Within HSE06, tetragonal ordered Mg₀.₇₅Cd₀.₂₅Se (I4̄2m, tetragonal) is found to have a calculated direct gap Eg^dir of 3.08 eV.
In the lab, ScAlO3 (perovskite, Pnma) shows a density of 4.28 g/cm³. rhombohedral ScAlO₃ (R3c, rhombohedral) was studied in HSE06, where its calculated direct gap Eg^dir equals 6.84 eV, its density equals 4.09 g cm⁻³ and its ΔE vs. competing phases equals 58 meV per atom.
orthorhombic AgAl₂F₇ (Imma, orthorhombic) was studied in HSE06, where its calculated direct gap Eg^dir equals 4.99 eV.
Within HSE06, rhombohedral Mg₃Sn₃O₆N₂ (R3̄m, rhombohedral) is found to have a calculated direct gap Eg^dir of 3.51 eV, a calculated band gap with SOC of 3.51 eV, a density of 5.43 g cm⁻³ and a ΔE vs. competing phases of 88 meV per atom.
Within HSE06, monoclinic MgAl₃GeAsTe₂ (P2₁, monoclinic) is found to have a calculated direct gap Eg^dir of 1.70 eV, a density of 3.87 g cm⁻³ and a ΔE vs. competing phases of 55 meV per atom.
Within HSE06, Cs2PbW3O12 (P-3c1) is found to have a calculated direct gap Eg^dir of 3.60 eV.
When Ga0.5Al1.5O3 (alloy, R-3c) is measured, the band gap is 7.88 eV (film, XPS energy-loss onset). Within HSE06, monoclinic ordered Ga₀.₅Al₁.₅O₃ (Pc, monoclinic) is found to have a calculated direct gap Eg^dir of 6.84 eV.
In the lab, WSeS (P3m1) shows an optical gap of 1.84 eV (film, 1 layer, photoluminescence band centre). In the lab, WSeS (alloy, P63/mmc) shows an optical gap of 1.77 eV (1 layer, micro-photoluminescence peak). Within HSE06, hexagonal WSeS (P6̄m2, hexagonal) is found to have a calculated direct gap Eg^dir of 1.19 eV and a calculated band gap with SOC of 0.88 eV.
tetragonal Ba₂CuMgO₂TeF (P4/nmm, tetragonal) was studied in HSE06+D3, where its calculated direct gap Eg^dir equals 2.11 eV, its calculated band gap with SOC equals 1.87 eV, its density equals 6.29 g cm⁻³ and its ΔE vs. competing phases equals 80 meV per atom.
trigonal Sc₂V₄O₉ (P3̄c1, trigonal) was studied in HSE06, where its calculated direct gap Eg^dir equals 2.56 eV, its density equals 4.57 g cm⁻³ and its ΔE vs. competing phases equals 41 meV per atom.
orthorhombic Sc₂Mo₃O₁₂ was studied in HSE06, where its calculated direct gap Eg^dir equals 5.25 eV.
orthorhombic Mg₂InAlO₅ (Cmcm, orthorhombic) was studied in r²SCAN, where its calculated direct gap Eg^dir equals 3.84 eV.
Within HSE06, BaSrAlTaO6 (F-43m) is found to have a calculated direct gap Eg^dir of 5.25 eV, a calculated band gap with SOC of 5.15 eV, a density of 7.20 g cm⁻³ and a ΔE vs. competing phases of 19 meV per atom.
Within HSE06, α-NaFeO2-type SrHfN₂ is found to have a calculated direct gap Eg^dir of 1.85 eV, a calculated band gap with SOC of 1.13 eV, a density of 8.58 g cm⁻³ and a ΔE vs. competing phases of 11 meV per atom.
Measurements on InAs (F-43m) find a band gap of 0.35 eV (zincblende, 300 K). InAs was studied in HSE06, where its calculated direct gap Eg^dir equals 0.42 eV.
Within HSE06+D3, rhombohedral (NH₄)₂ThW₆(S₂)₆(S₆)S₂Br₁₄ (R3̄, rhombohedral) is found to have a calculated direct gap Eg^dir of 3.09 eV, a calculated band gap with SOC of 2.96 eV, a density of 4.43 g cm⁻³ and a ΔE vs. competing phases of 100 meV per atom.
Within HSE06, rhombohedral GeSb₂Se₄ (R3m, rhombohedral) is found to have a calculated direct gap Eg^dir of 0.32 eV and a calculated band gap with SOC of 0.11 eV.
Experiment gives NaAlO2 (R-3m) a density of 3.61 g/cm³ (α-NaFeO2 type, high-pressure form, synthesised at 110 kbar and 900 C). α-NaAlO2 (R-3m) was studied in HSE06, where its calculated direct gap Eg^dir equals 6.84 eV and its density equals 3.62 g cm⁻³.
Within HSE06, tetragonal Zn₃BeO₄ (I4̄2m, tetragonal) is found to have a calculated direct gap Eg^dir of 3.39 eV.
orthorhombic ordered Hg₀.₇₅Cd₀.₂₅Se (Pmn2₁, orthorhombic) was studied in HSE06, where its calculated direct gap Eg^dir equals 0.29 eV.
Within HSE06, CaSn3F12 (P1) is found to have a calculated direct gap Eg^dir of 4.99 eV and a calculated band gap with SOC of 4.69 eV.
hexagonal Cu₃Sc₂AlO₆ (P6₃22, hexagonal) was studied in HSE06, where its calculated direct gap Eg^dir equals 3.77 eV.
trigonal Sc₄Al₂O₉ (P3̄c1, trigonal) was studied in HSE06, where its calculated direct gap Eg^dir equals 6.28 eV.
Ba2IrTaO6 (Fm-3m) was studied in HSE06, where its calculated direct gap Eg^dir equals 3.30 eV and its density equals 9.32 g cm⁻³.